MgNiCr4O8 (space group F-43m); BLYP (remark: doubtful: it includes the strain energy of another functional's geometry); formation energy: -2.0 eV/atom
CaZrMn4Si4 (space group C2/m); PBEsol; mass per unit volume: 5.248 g cm⁻³; mean distance to the closest neighbouring atom: 2.425 Å; unit-cell edge length a: 10.88 Å; lattice constant b: 3.816 Å; cell parameter along the c axis: 7.517 Å; conventional unit cell angle β: 110.1 deg
PbCdSe2 (space group Cm); HSE06@PBE; calculated Eg: 0.4 eV
ordered In0.5Ga0.25Al0.25P (space group R3m); GFN1-xTB (tight binding); volume per atom: 24 Å3/atom
vanadium mononitride (space group P63/mmc), +1% biaxial strain in the (0001) plane, other dimensions held; GFN1-xTB (tight binding) (remark: without LO-TO splitting); highest Γ-point phonon frequency: 446 cm⁻¹
Ca4GeN4 (space group P21/c), +1.5% biaxial strain in the (010) plane; r2SCAN; unit-cell edge length a: 9.371 Å; lattice constant b: 5.982 Å; cell parameter along the c axis: 11.27 Å; mass per unit volume: 3.389 g cm⁻³; mean distance to the closest neighbouring atom: 2.122 Å; smallest first-neighbour distance of nitrogen: 1.892 Å [experimental value: Ca4GeN4 (P21/c): a = 9.282, b = 6.043, c = 11.161 Å (on the paper's own axes)]
ordered In0.5Al0.5As0.5P0.5 (space group Pmm2), -2% biaxial strain in the (001) plane; PBEsol; hole effective mass mh* harmonically averaged over directions: 0.183 m_0; strain energy: 6.373 meV per atom; average in-plane normal stress (+ tensile, − compressive): -2.094 GPa
galena (lead(II) sulfide) (space group Fm-3m); r²SCAN+rVV10; hole effective mass mh* harmonically averaged over directions: 0.138 m_0; frequency of the highest optical mode at Γ in the computed cell: 215.6 cm⁻¹ [experimental value: hole mass = 0.1 m_e]
iridium dioxide (space group P42/mnm); LAK; D(E) averaged from about 0.2 eV below to about 0.2 eV above EF: 0.478 states/eV per atom
ZnNiBi2 (space group P-3m1); PBE; calculated Eg: 0.0 eV
ordered Cd0.25Zn0.75S0.5Se0.5 (space group P3m1), at 2 GPa; PBE (remark: doubtful); ε(0): 10
SnWTe4 (space group P2/m); r2SCAN; formation energy: 0.0 eV/atom